DFT results

| Crystal | Symmetry | experimental value | Functional | Remark | Highest optical phonon frequency at Γ [cm⁻¹] |
|---|---|---|---|---|---|
| rock-salt CdTe | - | CdTe (F-43m): highest zone-centre phonon 141 cm⁻¹ (Raman scattering) | rev-vdW-DF2 | without LO-TO splitting | 76 |
| RbHg2BO3F2 | R32 | - | SevenNet-l3i5 (machine-learned potential) | without LO-TO splitting | 1196 |
| W<sub>3</sub>MoO<sub>12</sub> | Amm2 | - | PET-MAD-S 1.6 (machine-learned potential) | without LO-TO splitting | 1021 |
| Ge<sub>2</sub>Sn<sub>3</sub>O<sub>10</sub> | Cmmm | - | PBE | without LO-TO splitting | 743 |